Computed values

With DFT (r2SCAN), we obtain for Y3O4Br (Cmcm) a volume per atom of 16 Å³/atom.
Calculations on YOF (P-4) with DFT (r2SCAN) yield a computed energy gap of 5.6 eV. As measured, YOF (R-3m) has a band gap of 7.2 eV (powder).
With DFT (r2SCAN), we obtain for the (10-12) surface plane of Ba2YMgSb3 (P63/mmc, No. 194) a surface energy σ of 0.7 J/m^2.
With hybrid DFT (HSE06), we obtain for monoclinic AlNbO4 (C2/m) a volume per atom of 12 Å³/atom.